Computed values

r2SCAN+rVV10 predicts that Ba3AlSb3 (Cmce) has a volume of 38 Å³ per atom.
r2SCAN meta-GGA predicts that Sc3CuGa3 (C2/m) has a volume of 18 Å³ per atom.
r2SCAN meta-GGA gives AlScB3 (Cmcm) a volume of 10 Å³ per atom.
r2SCAN meta-GGA predicts that AgMg8Li3 (C2/m) has a volume of 20 Å³ per atom.
r2SCAN meta-GGA gives HfVO4 (Cmmm) a volume of 11 Å³ per atom.
r2SCAN meta-GGA predicts that Ru2EuCP (Cmcm) has a volume of 15 Å³ per atom.
HSE06 hybrid DFT gives BeRh2O4 (Pnma) a volume of 10 Å³ per atom.
r2SCAN+rVV10 gives wurtzite-derived BeSiN2 a volume of 8 Å³ per atom. As measured, it has a volume of 8.36 Å³/atom (diffraction).